First-principles data

ordered Ba0.5Sr0.5TiO3 [Fm-3m, no. 225] by HSE -> enthalpy of formation -3.24 eV per atom
sodium ditungstate (Na2W2O7) [Cmce, no. 64] by r²SCAN+D4 -> mean atomic volume 14.2 A^3/atom; vs experimental value: volume 14.36 Å³/atom (diffraction)
Os4LaSb12 [Im-3, no. 204] by PBE0 -> cell length a 9.307 Å; vs experimental value: a = 9.309 Å (filled skutterudite, powder X-ray diffraction)
C14 Mn2Sc by rev-vdW-DF2 -> cell length a 4.839 Å, c 8.071 Å; vs experimental value: a = 5.03, c = 8.19 Å (MgZn2 type (C14))
praseodymium arsenide (PrAs) [Fm-3m, no. 225] by r²SCANh -> cell length a 6.093 Å; vs experimental value: a = 6.01 Å (NaCl type, 298 K)
cubic BaSnO3 [Pm-3m] by HSEsol -> elastic constant C33 319 GPa, elastic constant C44 107 GPa, elastic constant C66 107 GPa
demicheleite-(Cl) (BiSCl) [Pnma], on the r2SCAN+rVV10 structure by HSE06 with spin-orbit coupling -> theoretical electronic band gap 1.88 eV; vs experimental value: band gap 1.89 eV (experimental value quoted from Springer Materials)
1T-nickel ditelluride [P-3m1, no. 164] by r²SCAN+D4 -> mean atomic volume 22.7 A^3/atom; vs experimental value: volume 22.94 Å³/atom (diffraction)
L12 SnPd3 by r²SCAN0 -> enthalpy of formation -0.65 eV per atom
potassium nonahydridorhenate(VII) (K2ReH9) [P-62m, no. 189] by RPBE -> cell length a 9.846 Å, c 5.794 Å; vs experimental value: a = 9.585, c = 5.532 Å (powder, synchrotron X-ray diffraction)
CuDyGe [P6_3mc, no. 186] by AM05 -> enthalpy of formation -0.72 eV per atom
spinel manganese thiochromite by GGA-PBEsol -> enthalpy of formation -0.68 eV per atom
hcp gadolinium metal [P6_3/mmc, no. 194] by r²SCAN+rVV10 -> spin moment at the Gd site 7.58 μB; vs experimental value: ordered moment 6.44 μB (single crystal, for Gd, local 4f moment by spin density integration, below saturation at unstated measurement temperature, excludes conduction electron polarization, polarized neutron diffraction)
dolerophanite (copper oxysulfate) by LAK -> spin moment at the Cu site 0.70 μB; vs experimental value: ordered moment 0.86 μB (monoclinic dolerophanite, for Cu, 1.5 K, neutron powder diffraction)
rock salt strontium telluride by HSE -> incompressibility 34 GPa; vs experimental value: bulk modulus 40 GPa
Bi2PbS4 [Pnma, no. 62] by r²SCAN+D3 -> mean atomic volume 25.0 A^3/atom; vs experimental value: volume 24.86 Å³/atom (diffraction)
Li2SO4·H2O [P2_1, no. 4], on the r2SCAN+D4 structure by r²SCAN (remark: of the electrons alone, at long wavelengths) -> refractive index n 1.49, Δn 0.0333; vs experimental value: refractive index 1.498 (single crystal, at 404.7 nm, greatest principal value, 298 K), size of the birefringence 0.025 (single crystal, at 532 nm)
chromium difluoride (CrF2) [P2_1/c, no. 14] by PBE0 -> mean atomic volume 13.3 A^3/atom; vs experimental value: volume 12.96 Å³/atom (diffraction)
lead germanate (Pb5Ge3O11) [P3, no. 143] by RPBE -> elastic constant C33 44.2 GPa, elastic constant C44 13.4 GPa, elastic constant C66 16.0 GPa; vs experimental value: C33 93 GPa (298 K, ultrasonic pulse superposition), C44 22.4 GPa (298 K, ultrasonic pulse superposition), C66 21.1 GPa (298 K, ultrasonic)
haydeeite (Cu3MgO6H6Cl2) by rVV10 -> spin moment at the Cu site 0.61 μB
SrNa2GeS4 [R3c, no. 161] by r²SCAN0 -> cell length a 23.620 Å, c 6.924 Å; vs experimental value: a = 23.543, c = 6.946 Å (296 K, diffraction)
CdSiP2 [I-42d] by SCAN -> elastic constant C33 115 GPa, elastic constant C44 59.4 GPa, elastic constant C66 56.1 GPa
GdVO4 [I41/amd] by revPBE -> enthalpy of formation -2.88 eV per atom
indium(III) bromide (InBr3) [C2/m, no. 12] by PET-MAD (a learned potential that was trained on r²SCAN), at its own relaxed structure and not DFT's -> mean atomic volume 32.7 A^3/atom; vs experimental value: volume 30.33 Å³/atom (diffraction)